Simulation summary

crystal & space group & system & observed & functional & remark & result \\
\hline
Pd7AgCuSn3 & Imm2 & on the lattice of Ni7AgCuSn3 & - & HISS & - & DOS near EF (about ±0.4 eV) 0.240 states/eV per atom \\
Nb2RuPd3Si4 & P-4m2 & at 15 gigapascals & - & r²SCAN & - & calculated band gap Eg 0.00 eV \\
Pd7PbP2 & I4/mmm & (001)-plane biaxial strain: +2.4%, cell clamped out of plane & - & MS-B86bl & doubtful & DOS near EF (about ±0.2 eV) 0.478 states/eV per atom \\
C2H4S2 & Pna2_1 & at 1.5 gigapascals & - & HSE06+D3 & - & calculated band gap Eg 2.99 eV \\
ZrW2SeS5 & Cm & on the lattice of ZrHf2SeS5 & - & HSE & - & calculated band gap Eg 0.00 eV \\
Ag2Cu2Al & Imm2 & uniaxial [100] strain of -3%, laterally clamped & - & r²SCAN & - & DOS near EF (about ±0.2 eV) 0.257 states/eV per atom; tension-positive uniaxial stress -5.999 GPa \\
Mn2GeSe4 & I-42m & - & Mn2GeSe4 (Pnma): volume 23.35 Å³/atom (diffraction) & GGA-PBEsol & - & V/N 23.9 Å^3/atom \\
TiAl2 & P6_422 & - & - & HSE & - & formation energy per atom -0.13 eV/atom \\